Calculated properties

Task: estimate the PBEsol result for ordered Ga₀.₂₅Al₀.₇₅P₀.₇₅Sb₀.₂₅ (Amm2).
Answer: volume 22.4 Å³/atom

Q: What does optB88-vdW give for Ta3Sn (Pm-3n) (-3.6% biaxial strain in the (001) plane)?
A: The volume is 18.1 Å³/atom.
Measurements on unstrained Ta3Sn (Pm-3n) find a volume of 18.36 Å³/atom (diffraction).

Q: What does MACE-MPA-0 (machine-learned potential) give for MgCu₂Al₃ (P4/mmm) (remark: doubtful: it relaxed to a cell whose proportions differ from the given one's by over 8%)?
A: The volume is 15.3 Å³/atom.

Q: What does SOGGA give for BaCuAg (Amm2)?
A: The volume is 25.6 Å³/atom.

Q: What does PET-MAD-S 1.6 (machine-learned potential) give for KLaPo₂ (P6₃/mmc)?
A: The volume is 40.4 Å³/atom.

Task: estimate the PBEsol result for TaNb₂V₂ (Cmcm).
Answer: volume 15.8 Å³/atom

Task: estimate the PET-OMat-S (machine-learned potential) result for RbMg4P2As (P4/mmm).
Answer: volume 25.4 Å³/atom

Q: What does HISS give for Cd2Hg3Se5 (R3m)?
A: The volume is 28.7 Å³/atom.

Task: estimate the PET-OMat-S (machine-learned potential) result for ordered Ta₀.₅Nb₀.₅CoGe (P4̄m2).
Answer: volume 15.5 Å³/atom

Task: estimate the r²SCAN result for NbRu₅ (P6̄2m).
Answer: volume 14.2 Å³/atom

Q: What does r²SCAN give for Y₃S₂ (R3̄m)?
A: The volume is 24.3 Å³/atom.

Q: What does r²SCAN give for K2CaCdSb2 (P-4m2)?
A: The volume is 34.8 Å³/atom.

Task: estimate the vdW-DF-cx result for YScSn (P4/nmm).
Answer: volume 25.6 Å³/atom

Q: What does MACE-MPA-0 (machine-learned potential) give for GaB₂P₃ (Imm2)?
A: The volume is 14.0 Å³/atom.

Task: estimate the LDA result for Ag2ScGaSSe3 (P1).
Answer: volume 23.8 Å³/atom

Q: What does r²SCAN give for AgCuGa₂Te₃S (Cm)?
A: The volume is 26.4 Å³/atom.